formula & space group & system & functional & remark & result & experimental value \\
\hline
Ca$_{4}$NAsTe & Cmcm, no. 63 & - & r2SCAN+rVV10 & - & volume per atom 24.3 Å³ per atom & - \\
HfTaAsP & P6$_{3}$mc, no. 186 & - & r²SCAN & - & volume per atom 17.8 Å³ per atom & - \\
ScZr2N2 & Immm & - & MACE-MPA-0 (machine-learned potential) & - & formation energy from the elements -1.47 eV per atom & - \\
CsSrIrH6 & F-43m & - & RPA@r2SCAN & - & formation energy from the elements -0.45 eV per atom & - \\
Sr3Ga2As4 & C2/m & - & HSE & - & volume per atom 28.1 Å³ per atom & - \\
potassium azide & R$\bar{3}$m, no. 166 & - & r2SCAN+D3(BJ)-ATM & without LO-TO splitting & maximum zone-center phonon frequency (no LO-TO splitting) 2151 1/cm & KN3 (I4/mcm): highest zone-centre phonon 2002 cm⁻¹ (infrared) \\
Lu$_{2}$NiZn & Amm2, no. 38 & - & HSE & without LO-TO splitting & maximum zone-center phonon frequency (no LO-TO splitting) 179 1/cm & - \\
AgLiIn$_{2}$Se$_{4}$ & I$\bar{4}$, no. 82 & - & LDA & - & CBM effective mass 0.10 m0 & - \\
LiYAuAl & F$\bar{4}$3m, no. 216 & - & HSEsol & - & calculated band gap E$_{g}$ 0.44 eV & - \\
Sc$_{5}$YN$_{6}$ & P2/m, no. 10 & - & GGA-PBEsol & - & minimum optical phonon frequency ω$_{min}$ at the Γ point (imaginary modes negative) 164.0 1/cm & - \\
ordered Ga$_{0.2}$Al$_{0.8}$P$_{0.2}$As$_{0.8}$ & Imm2, no. 44 & pressure: 3 GPa & GFN1-xTB (tight binding) & - & volume per atom 21.0 Å³ per atom & - \\
MoRu$_{7}$ & Cmm2, no. 35 & - & GGA-PBEsol & - & minimum optical phonon frequency ω$_{min}$ at the Γ point (imaginary modes negative) 130.3 1/cm; electron-phonon interaction constant lambda 0.477; electron mean free path at 300 K 6.167 nm & - \\